Simulation summary

N12 run on Cu2GeS3 (Imm2), (100) surface, 9.4 Å film finished: E_vac − E_VBM = 5.11 eV
LDA run on SnZrS3(010) surface (No. 62), 5.5 Å thick layer finished: E_vac − E_VBM = 5.90 eV
PBEsol run on Y2PdAs2(11-20) surface (No. 186), 4.2 Å thick layer finished: E_vac − E_VBM = 4.28 eV
r2SCAN+D4 run on LiGaSi2O6 clinopyroxene(001) surface (No. 15), 9.9 Å thick layer finished: E_vac − E_VBM = 6.58 eV
PBEsol+D3(BJ) run on CdZn2STe2 (P3m1), (11-20) surface, 8.5 Å film finished: E_vac − E_VBM = 5.51 eV
PBEsol run on BeZnS2(010) surface (No. 8), 3.6 Å thick layer finished: E_vac − E_VBM = 6.41 eV
HSE06 run on BeCd4Te5 (Imm2), (100) surface, 8.9 Å film finished: E_vac − E_VBM = 5.81 eV
r2SCAN run on K2Na2HgAs2(11-20) surface (No. 166), 13.3 Å thick layer finished: E_vac − E_VBM = 3.25 eV
HSE06 run on Rb2CaSn2Se4 (C2/m), (010) surface, 8.3 Å film finished: E_vac − E_VBM = 4.51 eV
PBEsol run on ZnTe(110) surface, 17.1 Å thick layer finished: E_vac − E_VBM = 5.11 eV; vs experimental value: ionisation energy = 5.76 eV ((110) face)
HSE06 run on In2Ga2AlSb5(100) surface (No. 119), 4.4 Å thick layer finished: E_vac − E_VBM = 5.20 eV
r2SCAN run on MgMnCu2S4(100) surface (No. 121), 8.0 Å thick layer finished: E_vac − E_VBM = 5.04 eV